* K2TaSbO6 in Fm-3m: DFT (PBE) atomic volume 13.2 Å³/atom
* TiSnBa2O6 in P4/mmm, -0.5% uniaxial deformation along [100]: rigid-ion Morse (force field) atomic volume 13.4 Å³/atom
* Rh in Fm-3m, at 6 GPa: DFT (PBEsol) atomic volume 13.2 Å³/atom [measured: Rh (Fm-3m) at ambient pressure: volume = 13.75 Å³/atom (diffraction)]
* NbInO4 in P-4m2: DFT (PBEsol) atomic volume 11.1 Å³/atom [measured: NbInO4 (P2/c): volume = 11.96 Å³/atom (diffraction)]
* MoSiC2 in P63mc: r²SCAN+rVV10+SOC atomic volume 11.6 Å³/atom
* WSb in P-6m2, at p = 10 GPa: DFT (PBE) atomic volume 18.2 Å³/atom
* WVGe2Si2 in P4/mmm, under biaxial strain of -2% in the (001) plane: optB88-vdW atomic volume 14.1 Å³/atom
* TiPbO2Te in P4/mmm: DFT-LDA atomic volume 17.6 Å³/atom